Calculated properties

[DFT (r2SCAN)] Ba2DyO6Sb (Fm-3m, cubic), temperature: 300: lattice thermal conductivity in its best direction at 300 K by the Boltzmann equation in r2SCAN = 2.59 W/(m K), mean lattice thermal conductivity with one isotope of each element at 300 K by the Boltzmann equation in r2SCAN = 2.60 W/(m K), share of the heat-carrying phonons' scattering that is by four-phonon collisions at 300 K by the Boltzmann equation in r2SCAN = 16 %, free path beyond which half of the heat is carried at 300 K by the Boltzmann equation in r2SCAN = 3.5 nm
[DFT (r2SCAN)] MoS4 (R-3): density = 3.06 g/cm³, energy above competing phases = 396 meV/atom, cohesive energy = 3.68 eV/atom, states at Fermi level = 0.20 per eV per atom
[r2SCAN+rVV10] Rb4MnZr2Cl12 (R-3m): density = 3.22 g/cm³, energy above competing phases = 55 meV/atom, cohesive energy = 3.98 eV/atom
[DFT (r2SCAN)] Zr4CuSi (I422): density = 6.55 g/cm³, energy above competing phases = 35 meV/atom, cohesive energy = 5.66 eV/atom, states at Fermi level = 1.10 per eV per atom
[DFT (PBEsol)] KNa(NO2)2 (C2/m), compare: mixture: volume in PBEsol = 15.77 Å³ per atom, formation energy in PBEsol = -0.977 eV per atom
[hybrid DFT (HSE06)] AsITe (R3m, rhombohedral): theoretical band gap = 1.44 eV
[DFT (r2SCAN)] AsFeHSr (P4/nmm, tetragonal): formation energy = -0.71 eV per atom
[r2SCAN+rVV10] BaZrS3 (I4/mcm): static dielectric constant = 71.4; vs experiment: BaZrS3 (distorted perovskite (GdFeO3 type), Pnma): static permittivity = 80 (single crystal, impedance spectroscopy)
[DFT (r2SCAN)] AgAuGe2Sr2 (P-6m2, hexagonal): largest atomic moment = 0.09 μB, magnetisation = 0.04 T, size of the spin polarisation at Fermi level = 59 %, lead of parallel spins over the best other order = 11 meV per magnetic atom
[DD-r2SCANH with spin-orbit coupling] BaK2S4Sn (Cm, monoclinic): excess of the least direct gap over the band gap by DD-r2SCANH = 0.00 eV
[Boltzmann equation in PET-MAD, on a structure that the potential relaxed and DFT didn't] IO2Ta (Cmcm, orthorhombic), temperature: 300: mean lattice thermal conductivity at 300 K by the Boltzmann equation in a learned potential = 12.55 W/(m K), lattice thermal conductivity in its best direction at 300 K by the Boltzmann equation in a learned potential = 19.66 W/(m K), lattice thermal conductivity in its worst direction at 300 K by the Boltzmann equation in a learned potential = 1.53 W/(m K), ratio of the best direction's lattice thermal conductivity to the worst's at 300 K by the Boltzmann equation in a learned potential = 12.89, mean lattice thermal conductivity with one isotope of each element at 300 K by the Boltzmann equation in a learned potential = 12.56 W/(m K), mean width of the phonons, as a share of their frequency, at 300 K by the Boltzmann equation in a learned potential = 1.6 %
[DFT (r2SCAN)] Th2RhAu (Amm2): magnetic moment = 0.00 μB per atom